Within DFT (PBEsol), In₃Al₂P₄N (R3m) is found to have a volume per atom of 21.2 Å3/atom.
MgNi₂AuN (P4/mmm) was studied in r2SCAN meta-GGA, where its volume per atom equals 12.0 Å3/atom.
CsLiSnBr₆ (P312) was studied in r²SCAN+D3(BJ), where its volume per atom equals 37.1 Å3/atom.
Within HSE06 hybrid DFT, ScNb₃ (P6₃/mmc) is found to have a volume per atom of 19.8 Å3/atom.
Within PET-OMAD-S (machine-learned potential), In₅PSb₄ (R3m) is found to have a volume per atom of 32.7 Å3/atom.
In₄As₃Sb (R3m) (-0.5% (0001) biaxial strain) was studied in r2SCAN meta-GGA, where its volume per atom equals 29.9 Å3/atom.
hcp Hf (P63/mmc) (+0.5% biaxial strain in the (10-10) plane) was studied in r2SCAN meta-GGA, where its volume per atom equals 22.5 Å3/atom. As measured, unstrained Hf (P63/mmc) has a volume of 22.35 Å³/atom (diffraction).
Within Vashishta (force field), orthorhombic tridymite (silica) (C222₁) (external pressure of 4.5 GPa) is found to have a volume per atom of 12.2 Å3/atom. Measurements on SiO2 (C2221) at ambient pressure find a volume of 15.08 Å³/atom (diffraction).